{"compound": "Zn2Cl3Br", "space_group": "Pmm2", "system": "Se substituting for Cl (site 3 of 3), 1 in 12", "method": "r2SCANh", "theoretical E_LUMO − E_HOMO [eV]": 2.131, "net μ_spin per cell [μB]": 1, "largest on-site spin moment [μB]": 0.579}
{"compound": "Br1 Cl5 Ru2", "space_group": "Amm2", "system": "Se_{Cl} defect (site 1 of 3), 1/20 substitution", "method": "PET-OMAD-S (machine-learned potential)", "remark": "doubtful: it includes the strain energy of another functional's geometry", "substitutional energy [eV]": 0.73}
{"compound": "Br6 Cd1 In1 Tl1", "space_group": "P312", "system": "(112̄0) facet, 7.0 Å thick film", "method": "HISS", "conduction band minimum below the vacuum level [eV]": 3.74}
{"compound": "La6Ge2AsTe3", "space_group": "P-1", "system": "neutral Ge interstitial, 36-atom cell", "method": "DFT (r2SCAN)", "density of states within about 0.4 eV of the Fermi energy [states/eV per atom]": 0.298}
{"compound": "Lu2SnCl2", "space_group": "P-3m1", "system": "sheet, 2 layers", "method": "optB88-vdW", "work function [eV]": 3.56}
{"compound": "Co4 Cu1", "space_group": "R3̄m", "system": "(101̄1) facet, 8.5 Å thick film", "method": "DFT-PBEsol", "average distance from each atom to its closest neighbor [Å]": 2.373, "distance between the top and bottom atomic planes of the slab [Å]": 7.714, "smallest interatomic separation [Å]": 2.333}
{"compound": "Nb2 Sc1 Si2", "space_group": "P4/mbm", "system": "(100) facet, 6.9 Å thick film", "method": "DFT (r2SCAN)", "surface formation energy [J/m^2]": 2.63}
{"compound": "Ca5 Ge1 Zn4", "space_group": "P4/mmm", "method": "DFT (LDA)", "remark": "doubtful: it includes the strain energy of another functional's geometry", "E_f [eV atom⁻¹]": -0.24}
{"compound": "B-type Lu₂O₃", "system": "S_{O} defect (site 2 of 5), 1/18 substitution", "expt.": "undoped Lu2O3 (Ia-3): band gap 5.5 eV (optical edge)", "method": "r2SCAN+D3(BJ)", "theoretical maximum bandgap in the neighbourhood of the Fermi energy [eV]": 3.862, "theoretical E_LUMO − E_HOMO [eV]": 3.862}
{"compound": "V5W11", "space_group": "P4/mmm", "system": "neutral W-on-V antisite (site 2 of 3), 32-atom cell", "method": "DFT (r2SCAN)", "average displacement of first-nearest-neighbor atoms away from the defect site [Å]": 0.017, "maximum host-atom displacement Δr_max [Å]": 0.017}
{"compound": "Hf1 Mo2 N4 Nb1", "space_group": "P3m1", "method": "r2SCAN+SOC", "density of states within about 0.4 eV of the Fermi energy [states/eV per atom]": 0.489}
{"compound": "Ca2 N2 Zn1", "space_group": "I4/mmm", "system": "(100) facet, 3.6 Å thick film", "expt.": "Ca2 N2 Zn1 (I4/mmm): optical gap 1.6 eV (roughly, an indirect gap, at 300 K, by diffuse reflectance, on a polycrystal)", "method": "HSE06@PBE", "theoretical band gap E_g [eV]": 1.25}
{"compound": "Ba3Pd2Cu2", "space_group": "C2/m", "system": "(010) surface, 6.6 Å film", "method": "hybrid DFT (HSE06)", "theoretical band gap E_g [eV]": 0.00}
{"compound": "Co1 Si1 Sr1", "space_group": "P4/nmm", "system": "neutral V_{Sr} defect, periodic cell with 24 atoms", "method": "r2SCAN+SOC", "density of states within about 0.4 eV of the Fermi energy [states/eV per atom]": 0.581}
{"compound": "Ga1 Ni3 Pt4", "space_group": "I4/mmm", "system": "(100) facet, 3.8 Å thick film", "method": "HSE12s", "remark": "doubtful: the cells may be in different spin or electronic states, so their differences needn't come from the stated change", "density of states within about 0.2 eV of the Fermi energy [states/eV per atom]": 0.338, "spin polarization near the Fermi level [%]": -4.00, "largest on-site spin moment [μB]": 1.757}
{"compound": "HfS2", "system": "Nb substituting for Hf in a sheet, 1 in 16", "method": "TM", "net μ_spin per cell [μB]": 1, "largest on-site spin moment [μB]": 0.518}
{"compound": "Bi2 Cd1 Sn1", "space_group": "I4̄2d", "method": "DFT (r2SCAN)", "E_f [eV atom⁻¹]": 0.05}
{"compound": "K2 O4 U1", "space_group": "I4/mmm", "system": "(001) facet, 6.6 Å thick film", "method": "r2SCAN+SOC", "ionization potential [eV]": 3.55}
{"compound": "HfPdIn2", "space_group": "P4/mmm", "system": "neutral Hf interstitial, 32-atom cell, from the pure elements", "method": "r2SCAN+SOC", "remark": "doubtful: it includes the strain energy of another functional's geometry", "defect formation enthalpy ΔH_f [eV]": 4.23}
{"compound": "Ir8Al", "space_group": "I4/mmm", "method": "DFT (LDA)", "theoretical band gap E_g [eV]": 0.00}
{"compound": "Al1 Ga3 Ge4 Se4", "space_group": "Pm", "method": "PBEsol+D3(BJ)", "conduction-band effective mass [mₑ]": 0.07}
{"compound": "Ag3 Cl2 F4 K1", "space_group": "Cmmm", "method": "DFT-PBEsol", "cell volume per atom [A^3/atom]": 19.8}
{"compound": "Al1 Mg3 Zn1", "space_group": "C2/m", "system": "(110) facet, 8.4 Å thick film", "method": "HISS", "density of states within about 0.2 eV of the Fermi energy [states/eV per atom]": 0.394}
{"compound": "Zr₃AlC₂ MAX phase", "system": "Sc_{Zr} defect (3-fold site), 16.7% Sc doping", "method": "DFT-PBEsol", "density of states within about 0.4 eV of the Fermi energy [states/eV per atom]": 0.402}